1. cubic perovskite SrHfO₃: DFT (LDA) (remark: doubtful) lowest q = 0 optical phonon frequency ν_opt (minus sign if imaginary) -48.99 cm⁻¹
2. NbSe₂ [P6₃/mmc, hexagonal]: GFN1-xTB (tight binding) lowest q = 0 optical phonon frequency ν_opt (minus sign if imaginary) 14.04 cm⁻¹
3. AuPO₂ [R3̄m, rhombohedral]: PET-OMat-S (machine-learned potential) lowest q = 0 optical phonon frequency ν_opt (minus sign if imaginary) -330.1 cm⁻¹
4. Cd2SSe [P-4m2], +2% uniaxial strain along [100], other dimensions held: DFT (PBE) lowest q = 0 optical phonon frequency ν_opt (minus sign if imaginary) 46.62 cm⁻¹
5. ordered Sn₀.₅Si₀.₅C [P3m1, trigonal]: PET-MAD-S 1.6 (machine-learned potential) lowest q = 0 optical phonon frequency ν_opt (minus sign if imaginary) 180.8 cm⁻¹
6. tetradymite-type Sb₂SeTe₂, (0001) plane strained biaxially by +1.6%, remaining dimensions unchanged: vdW-DF-C09 lowest q = 0 optical phonon frequency ν_opt (minus sign if imaginary) 50.67 cm⁻¹
7. WMoO6 [P4mm], -0.8% biaxial strain in the (001) plane: DFT (PBEsol) (remark: doubtful) lowest q = 0 optical phonon frequency ν_opt (minus sign if imaginary) -404.8 cm⁻¹
8. Mg₂OsH₆ [Fm3̄m, cubic], under biaxial strain of +1% in the (111) plane: DFT (PBEsol) lowest q = 0 optical phonon frequency ν_opt (minus sign if imaginary) 169.1 cm⁻¹
9. ordered In₀.₂₅Ga₀.₇₅N [P4̄3m, cubic]: DFT (PBE) lowest q = 0 optical phonon frequency ν_opt (minus sign if imaginary) 145.9 cm⁻¹
10. Mg3ZnS4 [Pm-3m]: PET-OMat-S (machine-learned potential) lowest q = 0 optical phonon frequency ν_opt (minus sign if imaginary) 22.35 cm⁻¹
11. ordered Zr₀.₅Ti₀.₅N [P4/mmm, tetragonal]: DFT (PBEsol) lowest q = 0 optical phonon frequency ν_opt (minus sign if imaginary) 225.2 cm⁻¹
12. TaNb₅N₆ [Imm2, orthorhombic]: SevenNet-0 (machine-learned potential) lowest q = 0 optical phonon frequency ν_opt (minus sign if imaginary) 112.2 cm⁻¹
13. KEuPd₅Ag₅ [Cmm2, orthorhombic]: PET-OMat-S (machine-learned potential) lowest q = 0 optical phonon frequency ν_opt (minus sign if imaginary) 33.58 cm⁻¹
14. Cd₂GaTaP₄ [Pmm2, orthorhombic]: DFT (PBEsol) lowest q = 0 optical phonon frequency ν_opt (minus sign if imaginary) 35.62 cm⁻¹
15. LaRhSi3 [I4mm], +3.6% shear strain between [100] and [001]: DFT (PBEsol) lowest q = 0 optical phonon frequency ν_opt (minus sign if imaginary) 127.5 cm⁻¹
16. cubic CsGeCl₃ [Pm3̄m, cubic]: rev-vdW-DF2 lowest q = 0 optical phonon frequency ν_opt (minus sign if imaginary) -96.45 cm⁻¹
17. anatase (TiO₂), -1% axial strain in the [110] direction: PET-OMat-S+D3(BJ) (machine-learned potential) lowest q = 0 optical phonon frequency ν_opt (minus sign if imaginary) 116.4 cm⁻¹
18. InAlSb2 [R3m], -0.75% biaxial strain in the (0001) plane: MACE-MPA-0 (machine-learned potential) lowest q = 0 optical phonon frequency ν_opt (minus sign if imaginary) 40.29 cm⁻¹
19. ordered Sc₀.₅Ga₀.₅N [P4̄m2, tetragonal]: DFT (LDA) lowest q = 0 optical phonon frequency ν_opt (minus sign if imaginary) 193.2 cm⁻¹
20. ordered Ge₀.₅Si₀.₅O₂ [Cmmm, orthorhombic], (001) plane strained biaxially by +2%, remaining dimensions unchanged: PET-OMat-S (machine-learned potential) lowest q = 0 optical phonon frequency ν_opt (minus sign if imaginary) 192.7 cm⁻¹
21. ZrGeSi₂O₈ [Pm, monoclinic]: DFT (PBEsol) lowest q = 0 optical phonon frequency ν_opt (minus sign if imaginary) 139.4 cm⁻¹
22. LuTiAl₂O₆ [P4/mmm, tetragonal]: MACE-MPA-0 (machine-learned potential) lowest q = 0 optical phonon frequency ν_opt (minus sign if imaginary) -282.7 cm⁻¹
23. MgGeO2 [P4mm]: rev-vdW-DF2 lowest q = 0 optical phonon frequency ν_opt (minus sign if imaginary) 61.88 cm⁻¹
24. w-BN, +1% axial strain in the [0001] direction: DFT (PBEsol) lowest q = 0 optical phonon frequency ν_opt (minus sign if imaginary) 467.1 cm⁻¹, ⟨ε∞⟩ 4.660 [lab value: unstrained BN (F-43m): electronic permittivity = 4.5]
25. HfZr₂TiN₄ [P2/m, monoclinic]: PET-OMAD-S (machine-learned potential) lowest q = 0 optical phonon frequency ν_opt (minus sign if imaginary) 136.6 cm⁻¹
26. stannite-type Cu₂HgSiTe₄, under biaxial strain of -3.6% in the (001) plane: DFT (LDA) lowest q = 0 optical phonon frequency ν_opt (minus sign if imaginary) 30.35 cm⁻¹
27. Ga3BP3Sb [P3m1]: PET-OMat-S (machine-learned potential) lowest q = 0 optical phonon frequency ν_opt (minus sign if imaginary) 40.42 cm⁻¹
28. In₃GaTe₂Se₂ [P3m1, trigonal]: PET-OMAD-S+D3(BJ) (machine-learned potential) lowest q = 0 optical phonon frequency ν_opt (minus sign if imaginary) 13.63 cm⁻¹
29. HgZn₃Se₂Te₂ [Pmm2, orthorhombic]: Stillinger-Weber (force field) lowest q = 0 optical phonon frequency ν_opt (minus sign if imaginary) 51.70 cm⁻¹
30. KBa₄P₃O [I4/mcm, tetragonal]: DFT (PBE) lowest q = 0 optical phonon frequency ν_opt (minus sign if imaginary) 53.73 cm⁻¹
31. PbSi₄C₅ [R3m, rhombohedral]: PET-OMat-S (machine-learned potential) lowest q = 0 optical phonon frequency ν_opt (minus sign if imaginary) 72.49 cm⁻¹
32. CoAgCu [P3m1]: MACE-MPA-0 (machine-learned potential) (remark: not the ground state) lowest q = 0 optical phonon frequency ν_opt (minus sign if imaginary) 68.23 cm⁻¹